Calculated properties

Cd3In2Se6 (space group R3, rhombohedral), (11-23)-oriented surface by r²SCAN+rVV10 → surface formation energy 0.5 J m⁻²
AuCu3-type UGe3 (space group Pm-3m, cubic), (111)-oriented surface by r2SCAN → H2O adsorption energy ΔE_ads in the molecular state from r2SCAN -0.76 eV
Pd5Ge (space group C2/m, monoclinic), (023)-oriented surface by RPBE → surface formation energy 1.0 J m⁻²
Fe2Co3Al (space group Cmmm), (010) surface, slab: large by RPBE → DFT-RPBE adsorption energy E_ads of C 1.585 eV, ΔE_ads(CH3) at the RPBE level 0.68 eV, RPBE ΔΔE_ads (C − CH3) 0.91 eV
HfTi2N2 (space group Immm, orthorhombic) by PBEsol → magnetization M 0.0 μ_B/atom
cadmium thiogallate (CdGa2S4), (121)-oriented surface by r2SCAN → surface formation energy 0.6 J m⁻²
Sc4C (space group P-3m1) by r²SCAN+rVV10 → E_form -0.3 eV/atom
VS3 (space group P2_1/m, monoclinic), element: V by r²SCAN+U+V → mean r2SCAN linear-response U 5.90 eV, average metal–ligand intersite Hubbard V from linear response (r2SCAN) 0.44 eV
Ti3Nb2Mo (space group P2_1/m, monoclinic), oxygen interstitial by r2SCAN → E_bind (single O interstitial) 4.94 eV, change in cell volume induced by one extra oxygen atom 6.5 Å^3, change in the cell's net magnetic moment due to a single oxygen interstitial 0.00 Bohr magnetons
LaPdIn2 (space group Cmcm, orthorhombic), (021)-oriented surface by r2SCAN → surface formation energy 0.9 J m⁻²
brownmillerite Sr2In2O5 (space group Ima2, orthorhombic), (010)-oriented surface by r2SCAN (remark: with the H2O split) → energy of adsorption of H2O at a metal or metalloid ion site -2.44 eV
SnGeO4 (space group Cmmm) by HSE06 → calculated minimum direct band gap 2.63 eV, calculated energy gap including spin-orbit interaction 2.63 eV
Ta4BeB3 (space group Amm2) by r2SCAN → magnetization M 0.0 μ_B/atom
beta-niobium subnitride, (10-11)-oriented surface by r2SCAN → vacuum work function 3.4 eV
Ti4CN (space group R-3m, rhombohedral) by r2SCAN → E_form -1.0 eV/atom
Sr24Hf5VO36 (space group P-1) by r²SCAN0 → calculated electronic band gap 4.3 eV
ScVGe (space group I4/mmm), no spin by r2SCAN → average volume per atom 17 Å3/atom
HfW2 (space group I4/mmm, tetragonal), (103)-oriented surface by r2SCAN → surface formation energy 2.7 J m⁻²
Sc5ZrN6 (space group C2/m, monoclinic) by r2SCAN → calculated density 4.83 g/cc, energy relative to competing phases -8 meV atom⁻¹, E_coh 6.73 eV/atom, density of states at the Fermi energy 0.13 per eV per atom
sudovikovite (platinum(IV) selenide) by r²SCAN+D4 → average volume per atom 22 Å3/atom; vs experiment: volume 20.18 Å³/atom (diffraction)
BaPd5As3 (space group Cmcm, orthorhombic) by r2SCAN → E_form -0.7 eV/atom
Zr2AuBe2 (space group P4/mbm, tetragonal) by r2SCAN (remark: −2.87 eV and −2.87 eV on other faces) → DFT-r2SCAN adsorption energy of atomic fluorine -3.142 eV
chalcopyrite cadmium tin diphosphide, (110)-oriented surface by the study of adsorption in HSE06 (starting from r²SCAN+rVV10's structures) → O adsorption energy (HSE06) 0.81 eV, S adsorption energy (HSE06) 0.11 eV, difference in adsorption energies (O minus S) at the HSE06 level 0.704 eV
lead cobalt tungstate (space group C2/m, monoclinic) by r²SCAN+U → modulus of rigidity (G) 44 GPa, tensile modulus 121 GPa